Simulation summary

| formula | space group | method | result | expt. |
|---|---|---|---|---|
| tetragonal Cu2CoSnS4 | #121 | OFR2 | lattice constant a 5.348 Å; lattice constant c 10.614 Å | a = 5.396, c = 10.789 Å (X-ray powder diffraction) |
| YTe3 | Cmcm | r2SCAN+D4 | lattice constant a 4.276 Å; lattice constant b 25.888 Å; lattice constant c 4.364 Å | - |
| rhombohedral LaAlO3 | R-3c | BEEF-vdW | lattice constant a 5.424 Å; lattice constant c 13.234 Å | a = 3.79 Å (rhombohedrally distorted perovskite, pseudo-cubic cell) |
| CsCl-type HfRh | - | SCAN | lattice constant a 3.229 Å | a = 3.227 Å (experimental value quoted from Pearson's Handbook) |
| rhombohedral Ba3Cr2O8 | #166 | revPBE+D3 | lattice constant a 5.771 Å; lattice constant c 21.402 Å | a = 5.742, c = 21.387 Å (rhombohedral R-3m, hexagonal axes, 300 K, hexagonal setting, powder neutron diffraction) |
| KVO3 | Pbcm | BLYP | lattice constant a 5.474 Å; lattice constant b 11.070 Å; lattice constant c 5.796 Å | a = 5.176, b = 10.794, c = 5.68 Å (diffraction, on the paper's own axes) |
| CaGeO3 perovskite | #62 | r2SCAN0 | lattice constant a 5.238 Å; lattice constant b 7.392 Å; lattice constant c 5.224 Å | a = 5.27, b = 7.447, c = 5.261 Å (single crystal, 295 K, single-crystal X-ray diffraction, on the paper's own axes) |
| A15 Cr3Ga | Pm-3n | rev-vdW-DF2 | lattice constant a 4.564 Å | a = 4.652 Å |
| inverse spinel NiFe2O4 | #74 | LAK | lattice constant a 5.950 Å; lattice constant b 5.945 Å; lattice constant c 8.369 Å | - |
| orthorhombic Ba3ThSe7 | #44 | r²SCAN | lattice constant a 5.858 Å; lattice constant b 12.574 Å; lattice constant c 9.602 Å | - |
| pyrochlore Y2Ti2O7 | Fd-3m | HSE06+D3 | lattice constant a 9.993 Å | a = 10.097 Å (303 K, powder XRD) |
| orthorhombic CsVO3 | #57 | r2SCAN0 | lattice constant a 5.457 Å; lattice constant b 12.277 Å; lattice constant c 5.742 Å | a = 5.393, b = 12.249, c = 5.786 Å (diffraction, on the paper's own axes) |
| monoclinic RbAuI3 | #12 | r2SCAN+D4 | lattice constant a 13.421 Å; lattice constant b 7.948 Å; lattice constant c 8.703 Å; cell angle β 118.43 degrees | a = 13.447, b = 7.873, c = 8.767 Å (single crystal, 200 K, single-crystal X-ray diffraction, on the paper's own axes) |
| orthorhombic PrPt | #62 | revTPSS | lattice constant a 7.304 Å; lattice constant b 4.589 Å; lattice constant c 5.713 Å | - |
| KSb | P21/c | optB86b-vdW | lattice constant a 7.134 Å; lattice constant b 6.957 Å; lattice constant c 13.329 Å; cell angle β 114.95 degrees | a = 7.156, b = 6.917, c = 13.355 Å (diffraction, on the paper's own axes) |
| hexagonal close-packed Tb | - | optB86b-vdW | lattice constant a 3.571 Å; lattice constant c 5.598 Å | a = 3.601, c = 5.694 Å (α, hcp) |